Bi4O7 (space group Pnma)
functional: HSE06 hybrid DFT
computed E_gap: 1.62 eV
observed: Bi4O7 (P-1): band gap = 1.82 eV (powder, UV-vis diffuse reflectance)

Zr2HS3Br3 (space group P1)
functional: r²SCAN+rVV10
computed E_gap: 2.33 eV

MoSiP (space group C2/m)
functional: r2SCAN meta-GGA
computed E_gap: 0.00 eV

RbAu (space group Pm-3m)
functional: G0W0 with spin-orbit coupling
computed E_gap: 1.31 eV

alabandite (MnS)
functional: HSE06 hybrid DFT
computed E_gap: 2.87 eV

NaPb2SbS4 (space group C2)
functional: HSE06 hybrid DFT
computed E_gap: 0.73 eV

Mn3SeS2 (space group Imm2)
functional: HSE06 hybrid DFT
computed E_gap: 3.04 eV

CeThO4 (space group R-3m)
functional: HSE06 hybrid DFT
computed E_gap: 3.53 eV

Ti6Cu8Be15 (space group Fm-3m)
functional: r2SCAN meta-GGA
computed E_gap: 0.00 eV

Cs2CeCl6 (space group P-3m1)
functional: DD-r²SCANH with spin-orbit coupling
computed E_gap: 4.69 eV

Sc2Ta4O2Se11 (space group P-1)
functional: r²SCAN+rVV10
computed E_gap: 0.63 eV

Na4BiGaO6 (space group C2)
functional: HSE06 hybrid DFT
computed E_gap: 3.33 eV